HSEsol gives MoTa2VO8 (Cm) (-0.5% biaxial strain in the (001) plane) a largest spin moment on one atom of 1.693 μB. LDA predicts that Y2NiMnO6 (yttrium nickel manganite) (P-6m2) has a largest spin moment on one atom of 3.456 μB. As measured, Y2NiMnO6 (P21/c) has an ordered moment of 3.12 μB (for Mn, 10 K, neutron powder diffraction). r2SCAN gives hexagonal manganese monotelluride a largest spin moment on one atom of 4.377 μB. In the lab, it shows an ordered moment of 5 μB (NiAs type, for Mn). PBE+U predicts that C2CdMnO6 (R-3) has a largest spin moment on one atom of 4.650 μB.